HSE06+D3 gives Rb2SnO2 in No. 19 a calculated minimum direct band gap of 3.10 eV, a density of 4.68 g/cm3 and a formation energy ΔEcp relative to the most competing phases of -13 meV atom⁻¹. HSE06 predicts that CdGaAlSe4 in No. 82 has a calculated minimum direct band gap of 2.60 eV, a density of 4.74 g/cm3 and a formation energy ΔEcp relative to the most competing phases of 0 meV atom⁻¹. HSE06 predicts that Sm2Mn2O7 in No. 227 (remark: 4f levels left out) has a calculated minimum direct band gap of 2.45 eV. HSE06 gives Cu2SnO3 in Cmc21 a calculated minimum direct band gap of 1.01 eV. HSE06 predicts that KSc(SO4)2 in No. 12 has a calculated minimum direct band gap of 6.50 eV. r2SCAN gives AgIn5Se8 in No. 111 a calculated minimum direct band gap of 0.78 eV. As measured, it has a band gap of 1.1 eV (polycrystal, UV-vis absorption edge). HSE06 gives delafossite CuAlO2 in R-3m a calculated minimum direct band gap of 3.98 eV. r²SCANh predicts that SrGa4O7 in C2/c has a calculated minimum direct band gap of 4.14 eV, a calculated Eg (with SOC) of 4.14 eV, a density of 4.68 g/cm3 and a formation energy ΔEcp relative to the most competing phases of 3 meV atom⁻¹.